First-principles data

| Formula | Space group | System | Functional | Result | expt. |
|---|---|---|---|---|---|
| gamma-TiCu | P4/nmm | at 5 GPa | PBEsol | electronic DOS in a window of about ±0.2 eV centered on the Fermi energy 0.579 states/eV per atom; avg. Fermi velocity vF 3.952 10⁵ m/s; melting temperature 1282 K | TiCu (P4/nmm) at ambient pressure: melting point = 1244 K (differential scanning calorimetry) |
| Hg2BiCl | R3m, rhombohedral | - | r2SCAN+D4 | electronic DOS in a window of about ±0.2 eV centered on the Fermi energy 0.191 states/eV per atom | - |
| SiC | Cm, monoclinic | - | PBEsol | electronic DOS in a window of about ±0.2 eV centered on the Fermi energy 0.174 states/eV per atom | - |
| Hg2Zn3SeTe4 | Imm2 | -1.5% biaxial strain in the (001) plane | LDA | volume 28.1 Å^3/atom | - |